First-principles data

Formula, Symmetry, Theory, Result, measured
Li3BN2, P4_2/mnm, HSE, calculated lowest direct bandgap 5.23 eV, -
2H-AgAlO2, -, HSE, calculated lowest direct bandgap 4.09 eV, -
BaSnN2, P63/mmc, HSE, calculated lowest direct bandgap 1.80 eV, -
LiBa4Sb3O12, Im-3m, HSE, calculated lowest direct bandgap 3.58 eV, -
CaMgTi2O6, P21/m, HSE, calculated lowest direct bandgap 3.82 eV, -
TeO2, P2_1/c, HSE, calculated lowest direct bandgap 4.17 eV, "TeO2 (alpha-TeO2 (paratellurite), P41212): smallest direct gap = 3.79 eV (powder, diffuse reflectance spectroscopy)"
Zn2NBr, Pna2_1, HSE, calculated lowest direct bandgap 3.38 eV, band gap = 3.28 eV
InTe, C2/m, r²SCAN, calculated lowest direct bandgap 1.21 eV, "InTe (tetragonal TlSe-type, I4/mcm): band gap = 0.4 eV (77 K, scanning tunnelling spectroscopy)"
ZnSeO3, Pnma, HSE, calculated lowest direct bandgap 5.36 eV; ρ_calc 5.51 g/cm^3; signed distance to the hull of all other phases (positive above) 71 meV per atom, ZnSeO3 (α): density = 3.94 g/cm³
In2S3, P-3m1, HSE, calculated lowest direct bandgap 1.65 eV, "In2S3 (β, I41/amd): smallest direct gap = 2.03 eV (300 K, optical)"
CaAlAcO4, I4mm, HSE, calculated lowest direct bandgap 4.98 eV, -
orthorhombic GeS, Pnma, HSE, calculated lowest direct bandgap 1.70 eV; ρ_calc 3.97 g/cm^3, "smallest direct gap = 1.7 eV (single crystal, 20 K, photoreflectance), density = 4.24 g/cm³ (orthorhombic)"
2H-MoSeS, P6_3mc, HSE, calculated lowest direct bandgap 1.93 eV, -
SrPbSnI6, R3m, HSE, calculated lowest direct bandgap 3.14 eV, -
Rb2PdTe2, Immm, HSE, calculated lowest direct bandgap 2.05 eV, -
Pb2GeCl6, P212121, HSE, calculated lowest direct bandgap 4.52 eV, -
Li3YF6, R3, HSE, calculated lowest direct bandgap 9.91 eV, -
Li2BeSbH, P3m1, HSE, calculated lowest direct bandgap 2.80 eV; ρ_calc 2.98 g/cm^3; signed distance to the hull of all other phases (positive above) 95 meV per atom, -
Sr2BiScO6, R-3, r²SCAN, calculated lowest direct bandgap 2.71 eV, -
Na3BiMg2O6, C2/m, HSE, calculated lowest direct bandgap 3.77 eV, -
BaCN2, I4/mcm, HSE, calculated lowest direct bandgap 4.03 eV, -
Mg2ScNbO6, R3, HSE, calculated lowest direct bandgap 5.53 eV, -
LiAuS, Cmcm, HSE, calculated lowest direct bandgap 2.77 eV, -
Na2CdGeO4, Pc, HSE, calculated lowest direct bandgap 3.98 eV, -